Computed values

Sn₄Pb₃In₂Cs₆ [No. 1]
functional: r2SCAN meta-GGA
volume per atom: 51.2 Å3/atom

Fe₂LuO₄ [No. 10]
functional: r2SCAN+U+rVV10
volume per atom: 12.2 Å3/atom
experimental value: Fe2LuO4 (R-3m): volume = 12.34 Å³/atom (diffraction)

ZrSCl [No. 59]
functional: r2SCAN meta-GGA
volume per atom: 23.4 Å3/atom

Pd₂MnO₆ [No. 6]
functional: r2SCAN+U
volume per atom: 10.9 Å3/atom

AuPdRbCl₄ [No. 2]
functional: r2SCAN meta-GGA
volume per atom: 30.8 Å3/atom

AuNaCs₂F₆ [No. 139]
functional: r2SCAN+rVV10
volume per atom: 17.7 Å3/atom

W₂BaNa₂O₈ [No. 148]
functional: r2SCAN meta-GGA
volume per atom: 15.2 Å3/atom

BiBa₂H [No. 129]
functional: r2SCAN meta-GGA
volume per atom: 33.4 Å3/atom

Ba2SrTeO6 [C2/m]
functional: HSEsol
volume per atom: 15.4 Å3/atom

TaInSr₂O₆ [No. 225]
functional: r2SCAN meta-GGA
volume per atom: 13.7 Å3/atom
experimental value: volume = 13.84 Å³/atom (diffraction)

La₂IBr₂ [No. 12]
functional: HSEsol
volume per atom: 35.1 Å3/atom

ThNaCsF₆ [No. 38]
functional: HSE06 hybrid DFT
volume per atom: 22.2 Å3/atom

Ni3Rh5Pt [Imm2]
functional: DFT (PBEsol)
volume per atom: 12.7 Å3/atom

CoAgF₅ [No. 2]
functional: r2SCAN+U
volume per atom: 13.6 Å3/atom
experimental value: CoAgF5 (C2/c): volume = 13.41 Å³/atom (293 K, diffraction)

AlReSi [No. 43]
functional: r2SCAN meta-GGA
volume per atom: 13.4 Å3/atom

Zn₃PrAs₃ [No. 194]
functional: DFT (PBE)
volume per atom: 22.8 Å3/atom

Rb3SiF7 [P4/mbm]
functional: r2SCAN meta-GGA
volume per atom: 16.4 Å3/atom
experimental value: volume = 16.77 Å³/atom (diffraction)

PbThO₅Te [No. 8]
functional: r2SCANh
volume per atom: 16.8 Å3/atom

NaLiSb2O4 [P-1]
functional: r2SCAN meta-GGA
volume per atom: 16.9 Å3/atom

RhAl₃O₆ [No. 2], non-spin-polarized
functional: r2SCAN+rVV10
volume per atom: 9.0 Å3/atom

Pt₂Sb [No. 140]
functional: r2SCAN meta-GGA
volume per atom: 18.9 Å3/atom

GaLaGe [No. 156]
functional: r2SCAN meta-GGA
volume per atom: 23.7 Å3/atom

AlLi₆P₃ [No. 8]
functional: LAK
volume per atom: 15.0 Å3/atom

AsCl₇ [No. 160]
functional: PBE+D3
volume per atom: 45.6 Å3/atom

WLiKCl₆ [No. 47]
functional: r2SCAN+rVV10
volume per atom: 26.6 Å3/atom

CH4O2Se [P-1]
functional: r2SCAN+rVV10
volume per atom: 10.2 Å3/atom

Sn₂LiNa₃O₆ [No. 12]
functional: r2SCANh
volume per atom: 11.4 Å3/atom

orthorhombic dysprosium manganite
functional: r2SCAN+U
volume per atom: 11.3 Å3/atom
experimental value: volume = 11.38 Å³/atom (diffraction)

titanium(IV) nitride (Ti₃N₄) [No. 176]
functional: DFT (PBE)
volume per atom: 14.0 Å3/atom

Fe₂CoSe₄ [No. 12], non-spin-polarized
functional: r2SCAN meta-GGA
volume per atom: 17.8 Å3/atom

SrB2O4 [C2]
functional: DFT (PBE)
volume per atom: 12.7 Å3/atom
experimental value: SrB2O4 (Pbcn): volume = 12.26 Å³/atom (293 K, diffraction)

Ni₄ScB₂ [No. 65]
functional: r2SCAN meta-GGA
volume per atom: 10.2 Å3/atom